Computed values

rokühnite (H4FeO2Cl2), uniaxial [001] strain of +3% / r2SCAN (remark: doubtful: the cells may be in different spin or electronic states, so their differences needn't come from the stated change) / cell volume per atom: 12.3 Å³ per atom [measured: unstrained H4FeO2Cl2 (C2/m): volume = 12.57 Å³/atom (diffraction)]
potassium nickel gallium fluoride (KNiGaF6) (P312, trigonal), 120-degree spiral spin configuration / LDA / magnetic moment: 0.00 μ_B/atom